A Ge$_\text{In}$ center (next to 3 As and 1 P) in trigonal In$_2$Al$_4$P$_3$As$_3$ (P3m1) (1 in 8) was studied in GGA-PBEsol (remark: doubtful: the moment doesn't fit the electron count, so bands are partly filled on this k-mesh), where its theoretical widest DOS gap near the Fermi level E$_F$ equals 0.415 eV and its theoretical occupied-unoccupied gap equals 0.000 eV.

Within HSE, a neutral O$_\text{i}$ center in orthorhombic calcium hafnate (Pnma) (40-atom cell) is found to have a theoretical widest DOS gap near the Fermi level E$_F$ of 6.110 eV and a theoretical occupied-unoccupied gap of 6.110 eV.

Within optB86b-vdW, a Ba_La center in NaLaC2O6 (Pmc2_1, #26) (site fraction 1/4) is found to have a theoretical widest DOS gap near the Fermi level E$_F$ of 4.107 eV and a theoretical occupied-unoccupied gap of 0.000 eV.

Within HSE, Cl substituting for O (6-fold site) in Ca4O3F2 (C2/m) (1 in 9) (remark: doubtful: two programs disagree under PBEsol) is found to have a theoretical widest DOS gap near the Fermi level E$_F$ of 4.012 eV and a net μ$_{spin}$ per cell of 1 Bohr magnetons.

InPS2Se2 (P1) was studied in HSE, where its theoretical widest DOS gap near the Fermi level E$_F$ equals 3.047 eV and its theoretical occupied-unoccupied gap equals 3.047 eV.

Within r²SCAN, a neutral O interstitial in La2BiO5 (P1) (32-atom cell) is found to have a theoretical widest DOS gap near the Fermi level E$_F$ of 1.569 eV and a theoretical occupied-unoccupied gap of 1.569 eV.

Within DD-r²SCANH, tetragonal ordered AlAs$_{0.25}$Sb$_{0.75}$ (I$\bar{4}$2m) is found to have a theoretical widest DOS gap near the Fermi level E$_F$ of 1.825 eV and a theoretical occupied-unoccupied gap of 1.825 eV.

Ge8S3Se5 (P1) was studied in r²SCAN, where its theoretical widest DOS gap near the Fermi level E$_F$ equals 1.169 eV and its theoretical occupied-unoccupied gap equals 1.169 eV.

Within r²SCAN+rVV10, orthorhombic ordered Sc$_{0.625}$In$_{0.25}$Al$_{0.125}$N (C222) is found to have a theoretical widest DOS gap near the Fermi level E$_F$ of 1.208 eV and a theoretical occupied-unoccupied gap of 1.208 eV.

A neutral V$_\text{Cl}$ center in rhombohedral K$_3$ScCl$_6$ (R$\bar{3}$) (30-atom cell) was studied in DD-RSH-CAM, where its theoretical widest DOS gap near the Fermi level E$_F$ equals 5.156 eV, its theoretical occupied-unoccupied gap equals 1.291 eV, its net μ$_{spin}$ per cell equals 1 Bohr magnetons and its largest local spin magnetic moment μ$_{spin}$ equals 0.716 Bohr magnetons.

Within r²SCAN, a Ga$_\text{In}$ center in roquesite (copper indium sulfide) (25% Ga) is found to have a theoretical widest DOS gap near the Fermi level E$_F$ of 0.549 eV and a theoretical occupied-unoccupied gap of 0.549 eV. Experiment gives undoped CuInS2 (I-42d) a band gap of 1.55 eV (bulk).

triclinic In$_5$Al$_2$SiSb$_6$ (P1) (middle pair) was studied in HSE, where its theoretical widest DOS gap near the Fermi level E$_F$ equals 0.833 eV and its theoretical occupied-unoccupied gap equals 0.000 eV.

A neutral V$_\text{Mo}$ center in tetragonal Cu$_2$MoSe$_4$ (I$\bar{4}$2m) (35-atom cell) was studied in EV93, where its theoretical widest DOS gap near the Fermi level E$_F$ equals 0.500 eV and its theoretical occupied-unoccupied gap equals 0.000 eV.

zinc-blende indium arsenide (F$\bar{4}$3m) was studied in HSE, where its theoretical widest DOS gap near the Fermi level E$_F$ equals 0.477 eV and its theoretical occupied-unoccupied gap equals 0.477 eV. As measured, InAs (F-43m) has a band gap of 0.35 eV (zincblende, 300 K).

A Cd$_\text{V}$ center in tetragonal scheelite bismuth vanadate (I4$_1$/a) (1 in 4) was studied in HSE (remark: doubtful: a hybrid seldom loses a moment, so this one has probably kept a false state from its start), where its theoretical widest DOS gap near the Fermi level E$_F$ equals 1.366 eV, its theoretical occupied-unoccupied gap equals 0.000 eV, its net μ$_{spin}$ per cell equals 0.000 Bohr magnetons and its largest local spin magnetic moment μ$_{spin}$ equals 0.000 Bohr magnetons.

An As$_\text{Se}$ center in tetragonal ordered SrSe$_{0.8}$Te$_{0.2}$ (I4/m) (1 in 16) was studied in GGA-PBEsol, where its theoretical widest DOS gap near the Fermi level E$_F$ equals 1.487 eV and its theoretical occupied-unoccupied gap equals 0.000 eV.

A neutral Hf$_\text{Zr}$ center (site 2 of 2) in trigonal ordered Hf$_{0.6}$Zr$_{0.4}$S$_{0.2}$Se$_{1.8}$ (P3m1) (45-atom cell) was studied in HSE06+D3(BJ), where its theoretical widest DOS gap near the Fermi level E$_F$ equals 1.047 eV and its theoretical occupied-unoccupied gap equals 1.047 eV.

Within B3LYP, a Cd$_\text{Ga}$ center (site 2 of 4) in hexagonal ordered GaSe$_{0.75}$S$_{0.25}$ (P$\bar{6}$m2) (3.12% Cd) (remark: doubtful: the k-mesh, or the interpolation on it, may be too coarse) is found to have a theoretical widest DOS gap near the Fermi level E$_F$ of 1.552 eV, a theoretical occupied-unoccupied gap of 0.326 eV, a net μ$_{spin}$ per cell of 1 Bohr magnetons and a largest local spin magnetic moment μ$_{spin}$ of 0.097 Bohr magnetons.

A N$_\text{O}$ center (site 3 of 6) in monoclinic CsAuI$_4$O$_{12}$ (C2) (2.78% N) was studied in DD-RSH-CAM, where its theoretical widest DOS gap near the Fermi level E$_F$ equals 5.029 eV, its theoretical occupied-unoccupied gap equals 5.029 eV, its net μ$_{spin}$ per cell equals 1 Bohr magnetons and its largest local spin magnetic moment μ$_{spin}$ equals 0.693 Bohr magnetons. Experiment gives undoped CsAuI4O12 (C2) a band gap of 2.6 eV.

Within GGA-PBEsol, trigonal AlB$_5$N$_6$ (P3m1) is found to have a theoretical widest DOS gap near the Fermi level E$_F$ of 3.044 eV and a theoretical occupied-unoccupied gap of 3.044 eV.

Within RS-DDH+SOC, a neutral Te vacancy in SbTeBr (C2/m) (36-atom cell) is found to have a theoretical widest DOS gap near the Fermi level E$_F$ of 1.203 eV and a theoretical occupied-unoccupied gap of 1.203 eV.

Within HSE06@PBE, a Ga$_\text{Al}$ center (site 3 of 3) in triclinic ordered ZnIn$_{0.5}$Al$_{1.5}$O$_4$ (P1) (1 in 6) is found to have a theoretical widest DOS gap near the Fermi level E$_F$ of 3.970 eV and a theoretical occupied-unoccupied gap of 3.970 eV.

Within r²SCAN+D3(BJ)-ATM, a freestanding sheet of PtOF$_2$ is found to have a theoretical widest DOS gap near the Fermi level E$_F$ of 1.068 eV and a theoretical occupied-unoccupied gap of 1.068 eV.

Within B3LYP, a Si$_\text{Ge}$ center in tetragonal hafnium germanate (HfGeO$_4$) (I4$_1$/amd) (1 in 8) is found to have a theoretical widest DOS gap near the Fermi level E$_F$ of 6.492 eV and a theoretical occupied-unoccupied gap of 6.492 eV.